DFT results

compound	space group	theory	ΔHf [eV atom⁻¹]	expt.
Cs3NiO3	P21/c	r2SCAN+U	-1.26	-
Cs2NiGaO4	I-4	r2SCAN+U	-1.58	-
Cs2LiBi	P63/mmc	HSE06+D3	-0.47	-
Na7Cr4O8	P-3m1	DFT-r2SCAN	-1.86	-
HfBi	P213	DFT-r2SCAN	-0.23	-
Lu2NiB3C3Bi	R3	DFT-r2SCAN	-0.36	-
C14 TaMn2	-	r2SCAN+rVV10	-0.12	formation enthalpy = -43.51 kJ/mol (C14 Laves, MgZn2-type, high-temperature direct synthesis calorimetry)
MgAs2Te2Se2	R-3m	vdW-DF-cx	-0.39	-
FePd2Be15	P3m1	DFT-PBEsol	-0.26	-
PdBe2	Pnma	DFT-r2SCAN	-0.43	-
vanadium carbide	P63/mmc	DFT-r2SCAN	-0.53	VC (Fm-3m): formation enthalpy = -0.523 eV/atom (298 K)
Cs2Hg3Sb	Fmmm	DFT-r2SCAN	-0.38	-